formula; symmetry; theory; mean atomic volume [Å3/atom]; experiment
tetragonal BaAu4In3; No. 123; r2SCAN; 25.4; -
tetragonal Sc5Ni2Ge; No. 140; r2SCAN; 18.7; -
tetragonal TaNbPd; No. 129; r2SCAN; 16.9; -
La3Ni4Zn4; Immm; r2SCAN; 18.4; -
cubic Sr2TiGeO6; No. 225; r2SCAN; 11.4; -
hexagonal CaZn2Al3; No. 191; r2SCAN; 18.6; -
orthorhombic KCu2TaSe4; No. 40; r2SCAN+rVV10; 25.3; volume 25.52 Å³/atom (diffraction)
orthorhombic CsNaTl2Cl4; No. 74; r2SCAN+rVV10; 32.3; -
Cs2KTlBr6; Fm-3m; r2SCAN+rVV10; 38.5; -
rhombohedral Ca3Pd7Au2; No. 166; r2SCAN; 18.8; -
rhombohedral Sc4Pd2Al; No. 166; r2SCAN; 20.0; -
Sc3ZnGa3; C2/m; r2SCAN; 18.8; -